PET-OMat-S (machine-learned potential) run on TiV3S2Se4Te2 in P3m1, No. 156 (remark: doubtful: it includes the strain energy of another functional's geometry) finished: E_form = -0.66 eV/atom
GGA-PBEsol run on AgF, sheet finished: nearest-neighbor distance averaged over all atoms = 2.356 angstrom, separation of the outermost nuclei along the surface normal = 3.564 angstrom, unit-cell parameter a = 3.123 angstrom, ⟨d⟩ from the Ag site to its 5 NNs = 2.433 angstrom
HSE06 hybrid DFT run on Na4Co3IrTe8 in R-3m, No. 166 (remark: doubtful: it includes the strain energy of another functional's geometry) finished: E_form = -0.37 eV/atom
LDA+U run on RbH3Cu2S2O10 in C2/m, No. 12, lattice parameters set to KH3Cu2S2O10 values finished: total magnetic moment per atom = 0.11 μB per atom
PET-OMat-S (machine-learned potential) run on UTcC2 in Pnma, No. 62, strained +4.5% in shear between [001] and [100] finished: strain energy = 13.21 meV atom⁻¹, τ = 7.686 GPa
vdW-DF3-opt1 run on K2PdS2 in Cmc21 finished: me* = 0.74 m₀
r2SCAN meta-GGA run on MoNi9As2 in P4/mmm, +3.6% biaxial strain in the (110) plane finished: out-of-plane strain normal to (110) = -2.708 %
GFN1-xTB (tight binding) run on A15 tungsten finished: V/N = 17.7 Å³ per atom; vs observed: volume = 16.42 Å³/atom (diffraction)
GGA-PBEsol run on Sr2Ca2AsBiO in I4mm, No. 107, +3% equibiaxial strain in (110), other strain components zero finished: computed energy gap = 0.92 eV
r2SCAN meta-GGA run on NbW2Pt2Al4 in C222, at 4 GPa finished: computed energy gap = 0.00 eV
r2SCAN meta-GGA run on BeCd2Se2Te in P3m1, No. 156 finished: lowest ω_opt(Γ) (< 0 if imaginary) = 31.16 cm^-1
PET-MAD-S 1.6 (machine-learned potential) run on ZrIrSi in Pnma, No. 62 finished: E_form = -1.20 eV/atom